Computed values

TaNb2P3 (I4/mmm, no. 139), pressure: 8 GPa by GGA-PBEsol → average volume per atom 15.2 Å³ per atom
InAl3NAs3 (Cm, no. 8), +3% (001) biaxial strain, out-of-plane dimension fixed by HSE06@PBE → theoretical energy gap 0.88 eV
Rb4FeSbCl12 (P4/mmm, no. 123), -3% biaxial strain parallel to (001) by DFT-LDA → mean density of states in a window of roughly ±0.4 eV centred on E_F 0.276 states/eV per atom, spin polarisation near the Fermi level 9.44 %, largest local magnetic moment (spin contribution) 3.820 Bohr magnetons
TiSnS4 (P2/m) by PBE+D3(BJ) → ΔH_f -0.91 eV/atom
InS (R3m, no. 160), in the InSe lattice by HSE06@PBE → theoretical E_g^dir 0.877 eV; vs expt.: unstrained InS (orthorhombic, Pnnm): smallest direct gap 2.58 eV (single crystal, 10 K, optical absorption)
FeAl (Pm-3m), -1.2% biaxial strain in the (001) plane by CHGNet 0.3.0 (machine-learned potential) (remark: without LO-TO splitting) → highest Γ-point phonon frequency 253 cm⁻¹
Ni6GaAl (P4/mmm, no. 123), +1.5% biaxial strain parallel to (001) by GGA-PBEsol → total magnetic moment per atom 0.17 Bohr magnetons per atom
RuIrCo (P3m1, no. 156), -1.5% biaxial strain parallel to (0001) by GGA-PBEsol → total magnetic moment per atom 0.00 Bohr magnetons per atom
ScInN2 (R-3m, no. 166), -3% [0001] uniaxial strain by GGA-PBE → avg. transverse strain ε_T 0.635 %
HfTaVSi6 (P2, no. 3) by GGA-PBEsol → average volume per atom 14.3 Å³ per atom
MgZn3Se4 (Pm-3m, no. 221) by DFT-LDA (remark: doubtful) → mean density of states in a window of roughly ±0.2 eV centred on E_F 0.259 states/eV per atom
InGaO3 (I4/mcm) by GGA-PBE → theoretical energy gap 0.47 eV; vs expt.: InGaO3 (β-Ga2O3 type, C2/m): band gap 3.3 eV (approximate)
Mn2Ta2O7 (Fd-3m, no. 227) by SevenNet-l3i5 (machine-learned potential) (remark: not the ground state) → average volume per atom 12.7 Å³ per atom
Mg4Pt4NiSn6 (R3m, no. 160) by GGA-PBE → total magnetic moment per atom 0.00 Bohr magnetons per atom
InAlP2 (P-4m2) by MACE-MPA-0 (machine-learned potential) (remark: without LO-TO splitting) → highest Γ-point phonon frequency 392 cm⁻¹
wurtzite AlSb, -2.25% [0001] uniaxial strain by RPBE+D3 → lowest zone-centre optic mode frequency (negative when imaginary) 42.92 cm⁻¹
SrTiO3 (Amm2, no. 38), -1.5% [001] uniaxial strain by DFT-LDA (remark: doubtful) → theoretical E_g^dir 2.079 eV; vs expt.: unstrained SrTiO3 (Pm-3m): smallest direct gap 3.74 eV (photoelectrolysis quantum efficiency)
Hg5S3SeTe (R3m, no. 160) by GGA-PBEsol → a 4.282 Å, cell parameter along the c axis 52.74 Å, ρ_calc 7.769 g/cm^3, average nearest-neighbour interatomic distance 2.592 Å, smallest first-neighbour distance of mercury 2.540 Å, distance from mercury to the furthest atom in its first coordination sphere 2.821 Å
LaYHf2O7 (Imma, no. 74) by SevenNet-l3i5 (machine-learned potential) → average volume per atom 13.8 Å³ per atom
Co2RhNiP2 (P-62m, no. 189), +2% [0001] uniaxial strain by GGA-PBE → average volume per atom 11.7 Å³ per atom
PbGe (F-43m, no. 216), pressure: 4.5 GPa by r2SCAN meta-GGA → average volume per atom 29.5 Å³ per atom
MgCu2 (Fd-3m, no. 227), pressure: 10 GPa by GGA-PBEsol → mean density of states in a window of roughly ±0.2 eV centred on E_F 0.407 states/eV per atom, melting temperature T_m 1391 K; vs expt.: MgCu2 (Fd-3m) at ambient pressure: melting point 1092 K (thermal analysis)
B2 RbCl, -0.5% biaxial strain parallel to (110) by GGA-PBE → average ε_∞ 2.707; vs expt.: unstrained RbCl (Fm-3m): electronic permittivity 2.18 (square of refractive index)
Cu3In2AlO6 (C2/m), +1% biaxial strain in the (001) plane by GGA-PBEsol → average volume per atom 12.5 Å³ per atom